Calculated properties

GeBi<sub>4</sub>Te<sub>7</sub> in P-3m1, sheared by +3% between the [1-100] and [0001] axes | LDA | calculated E<sub>gap</sub>: 0.45 eV; vs experimental value: unstrained GeBi4Te7 (P-3m1): band gap = 0.21 eV (powder, temperature dependence of resistivity in the intrinsic region)
CoRhO<sub>4</sub> in P2/m | HSE06+D3(BJ) (remark: doubtful) | calculated E<sub>gap</sub>: 0.80 eV
Ta<sub>3</sub>W<sub>6</sub>NbNi<sub>2</sub> in Immm | HSE06 | calculated E<sub>gap</sub>: 0.00 eV
Zn<sub>4</sub>SnSb in P4/mmm | LDA | calculated E<sub>gap</sub>: 0.00 eV
Li<sub>2</sub>LaPd<sub>2</sub> in Fmmm | HSE06 | calculated E<sub>gap</sub>: 0.00 eV
Pd<sub>2</sub>AgAu in P2/m | PBEsol | calculated E<sub>gap</sub>: 0.00 eV
Ba<sub>4</sub>H<sub>4</sub>At<sub>3</sub>Cl in I4mm | HSE06 | calculated E<sub>gap</sub>: 3.91 eV
Hf<sub>4</sub>ZnSnO<sub>2</sub> in P-6m2 | HSE06 | calculated E<sub>gap</sub>: 0.00 eV
Al<sub>3</sub>P<sub>2</sub>Sb in P3m1 | r2SCAN0 | calculated E<sub>gap</sub>: 1.69 eV
BaSrScAsO<sub>6</sub> in F-43m | GW (G0W0@r2SCAN) | calculated E<sub>gap</sub>: 5.59 eV
LuGaAl<sub>2</sub>S<sub>6</sub> in R3m | HSE06 | calculated E<sub>gap</sub>: 2.29 eV
K3HCl2 in P-3m1, on the lattice of Rb3HCl2 | DSH | calculated E<sub>gap</sub>: 6.38 eV